Calculations on TiTaNbRu9 [P4mm] with MACE-MPA-0 (machine-learned potential) yield a volume of 14.8 Å³ per atom.

Calculations on rhombohedral lanthanum gallate with DFT (PBE) yield a volume of 12.3 Å³ per atom. Experiment gives LaGaO3 (R-3c) a volume of 11.91 Å³/atom (diffraction).

Calculations on CoAuSi₄ [R3̄m] (-0.8% (101̄0) biaxial strain) with DFT (PBE) yield a volume of 15.2 Å³ per atom.

With DFT (PBEsol), we obtain for LiNiP₂O₇ [C2] (-1.6% (100) biaxial strain) a volume of 9.8 Å³ per atom.

With PET-MAD-S 1.6 (machine-learned potential), we obtain for SnPb5C4Ge2 [P3m1] a volume of 22.2 Å³ per atom.

Calculations on TaWMoAl [F4̄3m] with SevenNet-l3i5 (machine-learned potential) yield a volume of 16.0 Å³ per atom.

Calculations on Zr₃Ge₃N₈ [R3̄m] with DFT (PBE) yield a volume of 12.1 Å³ per atom.

Calculations on K₅TlV₂O₇ [Pc] with PBE+U yield a volume of 19.7 Å³ per atom.

Calculations on selenium [P3₁21] with PBE+D4 yield a volume of 24.3 Å³ per atom. In the lab, it shows a volume of 26.10 Å³/atom (diffraction).

Calculations on InAlSb₂ [P3m1] with DFT (PBE) yield a volume of 33.0 Å³ per atom.

With DFT-LDA, we obtain for GeYSb₃Te₇ [P3m1] a volume of 30.5 Å³ per atom.

Calculations on WMoS₄ [R3m] (-2.4% (0001) biaxial strain) with PBE+D3(BJ) yield a volume of 16.7 Å³ per atom.

Calculations on WAg [Pmma] with r2SCAN meta-GGA yield a volume of 16.4 Å³ per atom.

With DFT (PBEsol), we obtain for KBiZr2O6 [Amm2] a volume of 14.3 Å³ per atom.

With PET-OMat-S (machine-learned potential), we obtain for Rb₂DyCuCl₆ [Fm3̄m] a volume of 28.1 Å³ per atom.

Calculations on CuAlSb₂P₂ [C2] with DFT (PBEsol) yield a volume of 20.8 Å³ per atom.